First-principles data

Ba$_{2}$LaBiO$_{6}$ (C2/m) by r2SCAN → ΔH$_{f}$ -2.65 eV/atom
ordered Cd$_{0.8}$Hg$_{0.2}$O (C2/m) by r2SCAN → ΔH$_{f}$ -1.05 eV/atom
BeAg2SiTeSe3 (P1) by PBEsol → ΔH$_{f}$ -0.30 eV/atom
Pb3Ge3S2Se4 (P-3m1) by SevenNet-l3i5 (machine-learned potential) → ΔH$_{f}$ -0.37 eV/atom
CsAu$_{2}$PO$_{4}$ (I-42m) by HSE06 (remark: doubtful: it includes the strain energy of another functional's geometry) → ΔH$_{f}$ -1.18 eV/atom
YZr$_{2}$Rh$_{4}$Zn (R-3m) by PET-MAD-S 1.6 (machine-learned potential) → ΔH$_{f}$ -0.84 eV/atom
Hf2Pd3Au4 (C2/m) by HSE06 → ΔH$_{f}$ -0.69 eV/atom
AuZnInSe$_{3}$ (Cc), P1 site ordering, fraction of unlike pairs = 71% by PET-OMAD-S (machine-learned potential) → ΔH$_{f}$ -0.37 eV/atom
NiPd$_{5}$ (C2/m) by MACE-MPA-0 (machine-learned potential) → ΔH$_{f}$ 0.03 eV/atom
Mg$_{2}$Hg$_{2}$STe$_{3}$ (P3m1) by PBEsol → ΔH$_{f}$ -0.50 eV/atom
YSc$_{2}$Pb$_{4}$ (Immm) by OFR2 (remark: doubtful: it includes the strain energy of another functional's geometry) → ΔH$_{f}$ -0.31 eV/atom
LiAg2SbCl6 (R3) by SCAN → ΔH$_{f}$ -1.02 eV/atom
V$_{2}$Fe (P-3m1) by SevenNet-l3i5 (machine-learned potential) → ΔH$_{f}$ -0.15 eV/atom
Ti$_{2}$CrIr$_{2}$CuGa$_{2}$ (Fmm2) by BEEF-vdW (remark: doubtful: it includes the strain energy of another functional's geometry) → ΔH$_{f}$ -0.44 eV/atom
WCo$_{3}$ (R-3m) by MACE-MPA-0 (machine-learned potential) → ΔH$_{f}$ -0.08 eV/atom
TaPt (Pmma) by BEEF-vdW → ΔH$_{f}$ -0.57 eV/atom
Zr2TiMoSi4 (Pm) by LAK (remark: doubtful: it includes the strain energy of another functional's geometry) → ΔH$_{f}$ -0.62 eV/atom
Ti2Mo2SSe7 (P3m1) by vdW-DF2 (remark: doubtful: it includes the strain energy of another functional's geometry) → ΔH$_{f}$ -0.73 eV/atom
MnNiTe (R3m) by SevenNet-0 (machine-learned potential) → ΔH$_{f}$ -0.14 eV/atom
CsCl-type TaMo by RPA@PBEsol (remark: doubtful: it includes the strain energy of another functional's geometry) → ΔH$_{f}$ -0.20 eV/atom
WTiTe$_{4}$ (Cmm2) by HSE06 (remark: doubtful: it includes the strain energy of another functional's geometry) → ΔH$_{f}$ -0.36 eV/atom
Mg2Zn5O7 (Imm2), Imm2 order with 48% unlike pairs by HSE06 → ΔH$_{f}$ -1.89 eV/atom
WPtS$_{2}$Se$_{2}$ (Pm) by rev-vdW-DF2 → ΔH$_{f}$ -0.32 eV/atom
CsRhS$_{2}$ (R3m) by r2SCAN → ΔH$_{f}$ -0.89 eV/atom
VSn3S4Te4 (P3m1) by PET-OMat-S (machine-learned potential) (remark: doubtful: it includes the strain energy of another functional's geometry) → ΔH$_{f}$ -0.23 eV/atom
Co7Ag (Fm-3m) by HSE06 → ΔH$_{f}$ 0.00 eV/atom
Cs$_{2}$SiF$_{6}$ (Fm-3m) by LAK (remark: doubtful: it includes the strain energy of another functional's geometry) → ΔH$_{f}$ -3.45 eV/atom; vs measured: formation enthalpy = -2801 kJ/mol (298 K)
Cd$_{4}$ZnSe$_{3}$STe (C2), C2 site ordering, fraction of unlike pairs = 50% by r2SCAN → ΔH$_{f}$ -0.72 eV/atom
Sn$_{3}$TiTe$_{8}$ (C2/m) by rev-vdW-DF2 → ΔH$_{f}$ -0.25 eV/atom
VAu$_{2}$ (C2/m) by RPA@r2SCAN → ΔH$_{f}$ -0.04 eV/atom
Zn2AuGaSe4 (Amm2) by r2SCAN → ΔH$_{f}$ -0.54 eV/atom
SnS (P6$_{3}$/mmc) by PBEsol → ΔH$_{f}$ -0.38 eV/atom; vs measured: SnS (Pnma): formation enthalpy = -110 kJ/mol (298 K, thermochemical tables)